Computed values

At the r²SCAN level, substitutional iron on the manganese site in tetragonal YbMnSb₂ (P4/nmm, #129) (on 1 of 8 sublattice sites) shows a lattice constant a of 4.306 Å, a lattice constant c of 10.60 Å, a mean distance from the doped site to its 12 nearest neighbours of 3.110 Å and a change in volume per atom of -0.761 %. At the r²SCAN level, Li substituting for Ga in ZrTiZnGa (I-4m2) (20% Li) shows a lattice constant a of 4.233 Å, a lattice constant c of 7.573 Å, a mean distance from the doped site to its 12 nearest neighbours of 2.885 Å and a change in volume per atom of 0.297 %. At the r2SCAN+D3(BJ) level, substitutional arsenic on the sulfur site (site 2 of 3) in trigonal SnPt₄S₃Se₇ (P3m1, #156) (on 1 of 12 sublattice sites) shows a lattice constant a of 3.703 Å, a lattice constant c of 26.54 Å, a mean distance from the doped site to its 3 nearest neighbours of 2.506 Å and a change in volume per atom of -0.953 %. According to r²SCAN, substitutional gallium on the germanium site (5-fold site) in orthorhombic Ca₂Ir₄InGe₃ (C222, #21) (on 1 of 9 sublattice sites) has a lattice constant a of 5.969 Å, a lattice constant b of 5.974 Å, a lattice constant c of 10.50 Å, a mean distance from the doped site to its 5 nearest neighbours of 2.504 Å and a change in volume per atom of 0.223 %. At the r²SCAN level, substitutional nickel on the platinum site (site 2 of 4) in tetragonal Ti₂Pt₉Pd (P4/mmm, #123) (on 1 of 18 sublattice sites) shows a lattice constant a of 3.896 Å, a lattice constant c of 11.80 Å, a mean distance from the doped site to its 12 nearest neighbours of 2.738 Å and a change in volume per atom of -1.129 %. At the r²SCAN level, tetragonal Pd₈Sn (I4/mmm, #139) shows a lattice constant a of 8.368 Å, a lattice constant c of 3.966 Å, a density of 11.60 g/cm³, a mean distance to the nearest neighbour of 2.782 Å and a mean distance from Pd to its 12 nearest neighbours of 2.794 Å. At the HSE06 level, Se substituting for S (site 2 of 2) in Rb2Ag2GeS4 (C2/c) (1 in 16) shows a lattice constant a of 7.715 Å, a lattice constant b of 22.62 Å, a lattice constant c of 6.408 Å, a mean distance from the doped site to its 2 nearest neighbours of 2.495 Å and a change in volume per atom of 0.850 %. According to r²SCAN, substitutional silicon on the niobium site (next to 5 Au and 9 Nb) in tetragonal Nb₃Au₂ (I4/mmm, #139) (doped with 16.7% silicon) has a lattice constant a of 3.358 Å, a lattice constant c of 15.48 Å, a mean distance from the doped site to its 14 nearest neighbours of 3.030 Å and a change in volume per atom of -1.363 %. According to r²SCAN, substitutional antimony on the platinum site in A15 V₃Pt (Pm-3n, #223) (on 1 of 8 sublattice sites) has a lattice constant a of 4.799 Å, a mean distance from the doped site to its 12 nearest neighbours of 2.712 Å and a change in volume per atom of 0.991 %. According to r²SCAN, monoclinic YCuSe₂ (P2/m, #10) has a lattice constant a of 6.449 Å, a lattice constant b of 4.071 Å, a lattice constant c of 7.048 Å, a density of 5.573 g/cm³, a mean distance to the nearest neighbour of 2.556 Å and a β of the conventional cell of 91.14 °. In experiments on YCuSe2 (trigonal, P-3), the density is 5.57 g/cm³ (X-ray). According to r²SCAN, substitutional zinc on the indium site (site 8 of 8) in rhombohedral ordered InP₀.₁₂₅As₀.₈₇₅ (R3m, #160) (doped with 4.17% zinc) has a lattice constant a of 4.287 Å, a lattice constant c of 83.92 Å, a mean distance from the doped site to its 4 nearest neighbours of 2.481 Å and a change in volume per atom of -1.121 %. According to r²SCAN, Bi substituting for Sn in Ca4SnP (P4/mmm) (1 in 4) has a lattice constant a of 5.059 Å, a lattice constant c of 7.217 Å, a mean distance from the doped site to its 8 nearest neighbours of 3.240 Å and a change in volume per atom of -0.221 %. At the r²SCAN level, tetragonal K₅PdO₂Br (P4/mmm, #123) shows a lattice constant a of 5.247 Å and a lattice constant c of 9.145 Å. According to r²SCAN, Cd substituting for Cu in CuIn2PSe2 (I-4m2) (1 in 5) has a lattice constant a of 4.198 Å, a lattice constant c of 17.58 Å, a mean distance from the doped site to its 4 nearest neighbours of 2.659 Å and a change in volume per atom of 3.340 %. According to r²SCAN, Si substituting for W in WAl12 (Im-3) (1 in 4) has a lattice constant a of 7.536 Å, a mean distance from the doped site to its 12 nearest neighbours of 2.783 Å and a change in volume per atom of -0.109 %. According to PBEsol, triclinic BaAg₂SnSe₃Te (P1, #1) has a lattice constant a of 6.614 Å, a lattice constant b of 6.616 Å, a lattice constant c of 6.754 Å, a density of 6.108 g/cm³, a mean distance to the nearest neighbour of 2.665 Å and a mean distance from Se to its 2 nearest neighbours of 2.559 Å. According to r²SCAN, substitutional indium on the gold site in tetragonal Hf₄IrAu (P4/mmm, #123) (doped with 11.1% indium) has a lattice constant a of 3.251 Å, a lattice constant c of 11.14 Å, a mean distance from the doped site to its 12 nearest neighbours of 3.078 Å and a change in volume per atom of 0.528 %. At the PBEsol level, tetragonal Co₃Pt (I4/mmm, #139) shows a lattice constant a of 3.607 Å, a lattice constant c of 14.43 Å, a density of 13.15 g/cm³, a mean distance to the nearest neighbour of 2.549 Å and a shortest distance between two atoms of 2.549 Å. At the r²SCAN level, Ta4InSe4S4 (F-43m) shows a lattice constant a of 10.47 Å, a density of 7.417 g/cm³, a mean distance to the nearest neighbour of 2.461 Å and a shortest distance between two atoms of 2.415 Å. According to r²SCAN, substitutional tantalum on the titanium site in tetragonal TiAu (P4/mmm, #123) (on 1 of 16 sublattice sites) has a lattice constant a of 2.894 Å, a lattice constant c of 3.998 Å, a mean distance from the doped site to its 12 nearest neighbours of 2.871 Å and a change in volume per atom of 0.155 %. At the r2SCAN+D3(BJ) level, substitutional lanthanum on the hafnium site in trigonal HfZr₂S₄Se₂ (P3m1, #156) (on 1 of 4 sublattice sites) shows a lattice constant a of 3.754 Å, a lattice constant c of 17.68 Å, a mean distance from the doped site to its 6 nearest neighbours of 2.833 Å and a change in volume per atom of 1.699 %. At the r²SCAN level, Hf substituting for Y (next to 8 Mg and 6 Y) in SrMg5Y4 (P4/mmm) (1 in 16) shows a lattice constant a of 3.846 Å, a lattice constant c of 19.56 Å, a mean distance from the doped site to its 14 nearest neighbours of 3.429 Å and a change in volume per atom of -1.492 %. According to r²SCAN, substitutional aluminum on the ruthenium site (site 1 of 2) in nine-layer rhombohedral BaRuO₃ (on 1 of 6 sublattice sites) has a lattice constant a of 5.747 Å, a lattice constant c of 21.40 Å, a mean distance from the doped site to its 6 nearest neighbours of 1.915 Å and a change in volume per atom of -0.868 %. According to r²SCAN, Hf substituting for Zn in Cu2ZnGeTe4 (I-4) (1 in 4) has a lattice constant a of 6.065 Å, a lattice constant c of 12.13 Å, a mean distance from the doped site to its 4 nearest neighbours of 2.741 Å and a change in volume per atom of 2.557 %. At the HSE06 level, trigonal KGeVCl₆ (P312, #149) shows a lattice constant a of 6.635 Å, a lattice constant c of 6.879 Å, a density of 2.377 g/cm³, a mean distance to the nearest neighbour of 2.512 Å and a shortest distance between two atoms of 2.394 Å. At the PBEsol level, orthorhombic Mn₂GaB₂ (Cmmm, #65) shows a lattice constant a of 2.880 Å, a lattice constant b of 11.17 Å, a lattice constant c of 2.813 Å, a density of 7.383 g/cm³, a mean distance to the nearest neighbour of 2.003 Å and a mean distance from Ga to its 2 nearest neighbours of 2.314 Å. According to PBEsol, N substituting for O (site 3 of 3) in a sheet of NpSeO5 (10% N) has a lattice constant a of 4.167 Å, a lattice constant b of 9.629 Å, a height between the outermost atoms of 3.442 Å, a mean distance from the doped site to its nearest neighbour of 1.719 Å and a change in area per atom of -0.915 %. At the PBEsol level, substitutional ruthenium on the cobalt site in cubic Co₂FeSi (Fm-3m, #225) (on 1 of 16 sublattice sites) shows a lattice constant a of 5.574 Å, a mean distance from the doped site to its 8 nearest neighbours of 2.463 Å and a change in volume per atom of 1.291 %. According to r²SCAN, substitutional titanium on the lutetium site in scheelite-type LuVO₄ (I4₁/a, #88) (on 1 of 4 sublattice sites) has a lattice constant a of 4.895 Å, a lattice constant c of 10.89 Å, a mean distance from the doped site to its 8 nearest neighbours of 2.155 Å and a change in volume per atom of -3.946 %. According to r²SCAN, Cd substituting for Na (7-fold site) in Na2PdS2 (Cmc21) (1 in 12) has a lattice constant a of 3.569 Å, a lattice constant b of 10.29 Å, a mean distance from the doped site to its 7 nearest neighbours of 2.832 Å and a change in volume per atom of -0.771 %. According to r²SCAN, Zn substituting for Na in Na2CS3 (C2/c) (1 in 12) has a lattice constant a of 10.12 Å, a lattice constant b of 6.273 Å, a lattice constant c of 8.469 Å, a mean distance from the doped site to its 8 nearest neighbours of 2.759 Å and a change in volume per atom of -0.922 %. According to HSE06, ζ-Nb₂O₅ has a lattice constant a of 12.74 Å, a lattice constant b of 4.890 Å and a lattice constant c of 5.577 Å. Experiment gives Nb2O5 (C2/c) a = 12.73 Å (crystal structure determination, on the paper's own axes).